| formula | symmetry | case | observed | theory | remark | result |
|---|---|---|---|---|---|---|
| Ti₃PtSi₄ | P2₁/m | under uniaxial strain of +1.2% in the [100] direction | - | GGA-PBE | - | longest distance from Ti to its first shell of neighbours 2.905 Å; mean transverse strain -0.428 % |
| HfN | P6̄m2 | - | HfN (Fm-3m): Debye temperature = 421 K (calorimetric) | SevenNet-0 (machine-learned potential) | - | elastic Debye temperature 411.0 K |
| Lu₂CoRu₅B₄ | Cmmm | +2% equibiaxial strain in (010), other strain components zero | - | GGA-PBE | - | density of states within about 0.4 eV of the Fermi level 0.679 states/eV per atom |
| NaLaZr₂O₆ | Imm2 | - | - | r2SCAN+D3(BJ)-ATM | - | volume 13.4 Å³/atom |
| WMo₂ReS₈ | Pmm2 | under uniaxial strain of -0.75% in the [001] direction | - | PBE+D3(BJ) | - | density of states within about 0.4 eV of the Fermi level 0.239 states/eV per atom; energy relative to the unstrained cell 0.601 meV/atom; uniaxial stress, positive in tension -1.423 GPa |
| HfMo2ReS8 | P3m1 | -4.5% uniaxial strain along [0001] | - | PBE+D3(BJ) | - | mean transverse strain 0.303 % |
| alpha-BeSO₄ | - | 4 GPa | - | revPBE | - | calculated smallest direct gap 7.766 eV |
| awaruite (Ni₃Fe) | - | - | volume = 11.14 Å³/atom (diffraction) | GGA-PBEsol | - | volume 10.6 Å³/atom |
| ordered W₀.₂Mo₀.₈As₀.₈P₀.₂ | Cm | (001) plane strained biaxially by +1.6% | - | GGA-PBEsol | - | lattice constant a 14.62 Å; lattice constant b 3.345 Å; lattice constant c 6.529 Å; density 9.414 g/cm³; mean distance to the nearest neighbour 2.495 Å; shortest distance from P to its first shell of neighbours 2.442 Å |
| CoPd | C2/m | - | CoPd (Fm-3m): saturation moment per atom = 1.16 μB (extrapolated to 0 K and infinite field, magnetic induction) | GGA-PBE | - | net moment 1.10 μB/atom |
| PdAg7 | Pmm2 | - | - | EAM (force field) | - | bulk modulus 107 GPa |
| HfSSe | P3m1 | - | - | GW (G0W0 from PBE) | - | calculated band gap 1.25 eV |
| Cs3BrI2 | P4/mmm | - | - | LDA (VWN) | - | calculated smallest direct gap 3.672 eV |
| PtPdSi | P3m1 | lattice fixed to that of PtNiSi | - | vdW-DF2 | - | density of states within about 0.2 eV of the Fermi level 0.285 states/eV per atom |
| 1T-GeSe₂ | P3̄m1 | lattice fixed to that of SnSe₂ | - | rVV10 | - | mean distance to the nearest neighbour 2.723 Å; mean distance from the Ge site to its 6 nearest neighbours 2.723 Å |
| ordered W₀.₅Mo₀.₅Te₂ | P6̄m2 | - | - | PBE0 | - | calculated smallest direct gap 2.005 eV |
| Pt2Re2Se7Te | Pm | - | - | PBE+D3(BJ) | - | density of states within about 0.4 eV of the Fermi level 0.584 states/eV per atom |
| corundum-type In₂O₃ | - | (0001) plane strained biaxially by -1.5% | - | GGA-PBEsol | - | strain normal to the (0001) plane 1.661 % |
| Al3NP2 | P3m1 | +3% biaxial strain in the (0001) plane, other dimensions held | - | SevenNet-l3i5+D3(BJ) (machine-learned potential) | - | energy relative to the unstrained cell 16.88 meV/atom; mean in-plane stress, positive in tension 5.443 GPa |
| HfTi₅C₃N₃ | Pm | - | - | GFN1-xTB (tight binding) | - | volume 9.8 Å³/atom |
| cubic CaTiO3 | Pm-3m | - | CaTiO3 (GdFeO3-type perovskite, Pnma): bulk modulus = 171 GPa (isothermal, from high-pressure compression) | PET-OMat-S (machine-learned potential) | - | bulk modulus 174 GPa |
| ordered Ge₀.₈₇₅Si₀.₁₂₅ | Amm2 | sheared by +2.25% between the [001] and [100] axes | - | GFN1-xTB (tight binding) | without LO-TO splitting | top optical phonon 314 cm-1 |
| In₃Cu₅O₄ | C2 | +2% equibiaxial strain in (001), other strain components zero | - | r²SCAN | - | calculated band gap 0.17 eV |
| half-Heusler VNiSb | - | - | - | GGA-PBEsol | doubtful | elastic constant C12 103.3 GPa |